PBE run on ordered Ge0.625Sn0.375 [P3m1], -3% biaxial strain in the (11-20) plane finished: out-of-plane strain ε⊥ for the (11-20) orientation = 2.008 %
PET-OMat-S (machine-learned potential) run on Cd2Ge [Fm-3m] (remark: without LO-TO splitting) finished: highest Γ-point phonon frequency = 95 cm^-1
RPBE run on HfSSe [C2/m] finished: hole effective mass (harmonic mean over directions) = 0.291 m₀
r2SCAN run on Zn4CoTh [Cmcm] finished: ρ = 8.898 g/cc, mean NN distance = 2.560 angstrom, unit-cell edge length a = 3.989 angstrom, unit-cell parameter b = 15.10 angstrom, unit-cell edge length c = 6.845 angstrom, first-shell ⟨d⟩ at the Zn site = 2.834 angstrom
PBE+U run on VEu3B7 [Cmcm] finished: maximum spin magnetic moment on a single atom = 6.650 μB
HSE06@PBE run on Nb2O5 [Pmmn] finished: calculated energy band gap = 4.1 eV; vs observed: Nb2O5 (phase not stated): band gap = 3.4 eV (n-type)
r2SCAN run on BiLiCl6 [R-3] (remark: doubtful: it includes the strain energy of another functional's geometry) finished: formation energy per atom = -1.0 eV atom⁻¹
r2SCAN run on AlIn2Sb2As [P3m1] finished: volume = 31 Å³ per atom
MACE-MPA-0+D3(BJ) (machine-learned potential) run on SnGeSi2O8 [P2/m], -1.2% biaxial strain in the (001) plane finished: total energy per atom referenced to zero strain = 3.261 meV atom⁻¹, half-trace of the in-plane stress tensor (compression negative) = -4.663 GPa
PET-OMAD-S+D3(BJ) (machine-learned potential) run on GeSSe [P3m1] finished: C44 = 13.50 GPa
HSE06 run on zinc-blende HfC finished: calculated minimum direct band gap = 0.924 eV
PET-OMAD-S (machine-learned potential) run on Mg5Se4Te [I-4m2] (remark: without LO-TO splitting) finished: highest Γ-point phonon frequency = 306 cm^-1
r2SCAN run on MnBaSb2 [I4/mmm], at 4 GPa finished: maximum spin magnetic moment on a single atom = 4.067 μB; vs observed: MnBaSb2 (I4/mmm): ordered moment = 3.95 μB (for Mn, at 4 K, by neutron diffraction, on a single crystal)
r2SCAN run on AgAu4 [R-3m] finished: density of electronic states g(E) within roughly 0.2 eV on either side of the Fermi level = 0.267 states/eV per atom
HSE06@PBE run on Bi2Mg2Ba [P-3m1] finished: calculated energy band gap = 1.2 eV
PBEsol run on Rb4GeS4 [P-43m], -1.5% biaxial strain in the (001) plane finished: volume = 31 Å³ per atom
rev-vdW-DF2 run on SnPtS4 [P-3m1] finished: hole effective mass (harmonic mean over directions) = 1.151 m₀
PBEsol run on Ge3NbO8 [P-4m2] (remark: doubtful) finished: density of electronic states g(E) within roughly 0.4 eV on either side of the Fermi level = 0.206 states/eV per atom
WC run on CrWVN3 [P3m1] finished: density of electronic states g(E) within roughly 0.2 eV on either side of the Fermi level = 0.630 states/eV per atom
LDA run on NiFe2 [P-3m1], -3.6% biaxial strain in the (0001) plane finished: density of electronic states g(E) within roughly 0.2 eV on either side of the Fermi level = 1.514 states/eV per atom, mean Fermi velocity ⟨vF⟩ = 2.502 10⁵ m/s, spin polarisation of the electronic states near the Fermi level = -31.75 %, maximum spin magnetic moment on a single atom = 2.251 μB
PBE run on Fe5Co3Pt2 [R-3m] finished: unit-cell edge length a = 4.166 angstrom, unit-cell edge length c = 25.44 angstrom, ρ = 11.02 g/cc, mean NN distance = 2.458 angstrom
PBE run on inverse spinel Fe3O4, +1.2% biaxial strain in the (001) plane (remark: not the ground state; doubtful) finished: density of electronic states g(E) within roughly 0.4 eV on either side of the Fermi level = 0.956 states/eV per atom, spin polarisation of the electronic states near the Fermi level = -33.17 %
PBEsol run on Al3GaIn2N6 [Cm], +1.6% uniaxial strain along [010] finished: calculated energy band gap = 1.4 eV
LAK run on Sn2RbCsI6 [P4/mmm] (remark: doubtful: it includes the strain energy of another functional's geometry) finished: formation energy per atom = -1.1 eV atom⁻¹